When PVS2Se2 [P3m1] is calculated with PBE+D3(BJ), the density of states within about 0.2 eV of the Fermi energy is 0.379 states/eV per atom, the DOS spin polarization near E$_F$ is -11.99 % and the highest spin moment of any atom is 0.673 μB. We ran PBE+D4 on AlBAs2 [R3m] and found that its calculated smallest direct gap is 0.458 eV. When Ti2Nb [P-3m1] is calculated with SCAN (remark: doubtful: it includes the strain energy of another functional's geometry), the formation enthalpy is 0.11 eV per atom. We ran PBE on face-centered cubic Cu and found that its atomic volume is 12.0 A^3/atom. Measurements on it find a volume of 11.83 Å³/atom (diffraction). When Al$_6$P$_5$N [P31m] (+2.4% biaxial strain in the (0001) plane, other dimensions held) is calculated with PBEsol, the static dielectric constant is 11.8. When SnK$_2$As$_2$ [Ibam] is calculated with r²SCAN, the reciprocal of the direction-averaged inverse hole effective mass is 1.388 m_e. We ran SevenNet-0 (machine-learned potential) on HfSi2O6 [C2] and found that its formation enthalpy is -3.01 eV per atom. When KCdCl3 [Pm-3m] is calculated with vdW-DF-C09, the lowest zone-centre optic mode frequency (negative when imaginary) is 18.64 1/cm.